Lattice constant c: calculated and measured

ZnI2 (R-3m)
- calculated, rev-vdW-DF2: 20.31 Å
- lab: 21.5 Å (CdCl2 type)

La3HfSb5 (P63/mcm)
- calculated, r2SCAN: 6.41 Å
- lab: 6.348 Å (295 K, powder X-ray diffraction)

RbCdSb (P4/nmm)
- calculated, PBEsol: 8.505 Å
- calculated, r2SCAN: 8.529 Å
- lab: 8.549 Å (single crystal, 100 K, single-crystal X-ray diffraction)

Be12Cr (I4/mmm)
- calculated, PBEsol: 4.099 Å
- lab: 4.176 Å (ThMn12 type)
- lab: 4.168 Å (X-ray diffraction)